{"formula": "Ca3SeC3", "sg": "No. 65", "case": "under uniaxial strain of +1.5% in the [010] direction", "xc": "r2SCAN", "remark": "without LO-TO splitting", "highest zone-center phonon frequency [cm⁻¹]": 1658}
{"formula": "NaScSSe", "sg": "P3m1", "xc": "r2SCAN", "remark": "without LO-TO splitting", "highest zone-center phonon frequency [cm⁻¹]": 328}
{"formula": "spinel V2MgO4", "case": "under uniaxial strain of +1.6% in the [001] direction", "xc": "PBEsol", "remark": "not the ground state; without LO-TO splitting", "highest zone-center phonon frequency [cm⁻¹]": 670}
{"formula": "Mn2CaSb2", "sg": "No. 11", "xc": "PBEsol", "remark": "without LO-TO splitting", "highest zone-center phonon frequency [cm⁻¹]": 262}
{"formula": "RuTa2", "sg": "No. 139", "xc": "PBEsol", "remark": "without LO-TO splitting", "highest zone-center phonon frequency [cm⁻¹]": 204}
{"formula": "LiO", "sg": "No. 136", "case": "under uniaxial strain of +0.8% in the [100] direction", "xc": "BLYP", "remark": "without LO-TO splitting", "highest zone-center phonon frequency [cm⁻¹]": 811, "measured": "unstrained LiO (P63/mmc): highest zone-centre phonon 790 cm⁻¹ (powder, Raman)"}
{"formula": "Cu3FeSi6N6", "sg": "No. 162", "xc": "PBEsol", "remark": "without LO-TO splitting", "highest zone-center phonon frequency [cm⁻¹]": 1267}
{"formula": "Cu3Mg2Si", "sg": "No. 166", "xc": "HSE06", "remark": "without LO-TO splitting", "highest zone-center phonon frequency [cm⁻¹]": 368}
{"formula": "GdKTe2", "sg": "No. 166", "case": "uniaxial ε_[0001] = +1.6%, ε⊥ = 0", "xc": "PBEsol", "remark": "without LO-TO splitting", "highest zone-center phonon frequency [cm⁻¹]": 144}
{"formula": "CdSnSeTe", "sg": "No. 99", "xc": "PBEsol", "remark": "without LO-TO splitting", "highest zone-center phonon frequency [cm⁻¹]": 128}
{"formula": "NbTa2AsP2", "sg": "No. 38", "case": "under uniaxial strain of -2% in the [001] direction", "xc": "HSE06", "remark": "without LO-TO splitting", "highest zone-center phonon frequency [cm⁻¹]": 388}
{"formula": "IrRuGeSi", "sg": "No. 65", "xc": "SevenNet-l3i5 (machine-learned potential)", "remark": "without LO-TO splitting", "highest zone-center phonon frequency [cm⁻¹]": 372}
{"formula": "MoTi4", "sg": "No. 87", "xc": "r2SCAN", "remark": "without LO-TO splitting", "highest zone-center phonon frequency [cm⁻¹]": 269}
{"formula": "BiInY6O2", "sg": "No. 225", "case": "under uniaxial strain of -0.5% in the [110] direction", "xc": "HSE06", "remark": "without LO-TO splitting", "highest zone-center phonon frequency [cm⁻¹]": 364}
{"formula": "CdCu2GeTe4", "sg": "No. 121", "case": "uniaxial ε_[001] = +1.6%, ε⊥ = 0", "xc": "PBEsol", "remark": "without LO-TO splitting", "highest zone-center phonon frequency [cm⁻¹]": 215}
{"formula": "PdSc3N", "sg": "No. 140", "xc": "PBEsol", "remark": "without LO-TO splitting", "highest zone-center phonon frequency [cm⁻¹]": 480}
{"formula": "Cd6S5Se", "sg": "No. 25", "xc": "PET-MAD-S 1.6 (machine-learned potential)", "remark": "without LO-TO splitting", "highest zone-center phonon frequency [cm⁻¹]": 288}
{"formula": "NiCrBaAs2", "sg": "No. 119", "case": "ε_biax = +2.4% in the (100) plane", "xc": "PBEsol", "remark": "without LO-TO splitting", "highest zone-center phonon frequency [cm⁻¹]": 296}
{"formula": "SnCaK4Se2Te2", "sg": "No. 6", "case": "lattice fixed to that of K4SnPbSe2Te2", "xc": "PBEsol", "remark": "without LO-TO splitting", "highest zone-center phonon frequency [cm⁻¹]": 267}
{"formula": "B1 ScSe", "case": "ε_biax = -1% in the (001) plane", "xc": "MACE-MPA-0 (machine-learned potential)", "remark": "without LO-TO splitting", "highest zone-center phonon frequency [cm⁻¹]": 210}
{"formula": "SnSr6GeNF", "sg": "No. 216", "xc": "PBEsol", "remark": "without LO-TO splitting", "highest zone-center phonon frequency [cm⁻¹]": 390}
{"formula": "ZrRhPdAu", "sg": "Pmmm", "case": "+1.6% uniaxial strain along [010], other dimensions held", "xc": "HSE06", "remark": "without LO-TO splitting", "highest zone-center phonon frequency [cm⁻¹]": 187}
{"formula": "Si3Se4", "sg": "C2/m", "xc": "PBEsol", "remark": "without LO-TO splitting", "highest zone-center phonon frequency [cm⁻¹]": 392}
{"formula": "GaIn4P2As3", "sg": "Imm2", "xc": "r2SCAN", "remark": "without LO-TO splitting", "highest zone-center phonon frequency [cm⁻¹]": 329}
{"formula": "YCu2Al3", "sg": "P6/mmm", "case": "+1.5% shear strain between [0001] and [11-20]", "xc": "MACE-MPA-0 (machine-learned potential)", "remark": "without LO-TO splitting", "highest zone-center phonon frequency [cm⁻¹]": 416}
{"formula": "Ga4P3As", "sg": "P3m1", "case": "-0.5% biaxial strain in the (11-20) plane", "xc": "r2SCAN", "remark": "without LO-TO splitting", "highest zone-center phonon frequency [cm⁻¹]": 386}
{"formula": "ZrNi2Si2", "sg": "I4/mmm", "case": "+2.4% biaxial strain in the (001) plane, other dimensions held", "xc": "HSE06", "remark": "without LO-TO splitting", "highest zone-center phonon frequency [cm⁻¹]": 447}
{"formula": "S", "sg": "No. 154", "case": "uniaxial ε_[0001] = +1.5%, ε⊥ = 0", "xc": "PET-OMat-S+D3(BJ) (machine-learned potential)", "remark": "doubtful: it relaxed to a cell whose proportions differ from the given one's by over 8%; without LO-TO splitting", "highest zone-center phonon frequency [cm⁻¹]": 488, "measured": "unstrained S (orthorhombic (rhombic), Fddd): highest zone-centre phonon 477 cm⁻¹ (100 K, Raman-active Ag internal mode, Raman scattering)"}
{"formula": "TeSeO6", "sg": "No. 148", "case": "uniaxial ε_[0001] = +2.4%, ε⊥ = 0", "xc": "r2SCAN", "remark": "without LO-TO splitting", "highest zone-center phonon frequency [cm⁻¹]": 764}
{"formula": "CoCdS2", "sg": "No. 115", "xc": "rVV10", "remark": "not the ground state; without LO-TO splitting", "highest zone-center phonon frequency [cm⁻¹]": 285}
{"formula": "PbCo2LaSi", "sg": "No. 107", "xc": "PBEsol", "remark": "without LO-TO splitting", "highest zone-center phonon frequency [cm⁻¹]": 401}
{"formula": "Al3Ag2Y", "sg": "No. 191", "xc": "r2SCAN", "remark": "without LO-TO splitting", "highest zone-center phonon frequency [cm⁻¹]": 427}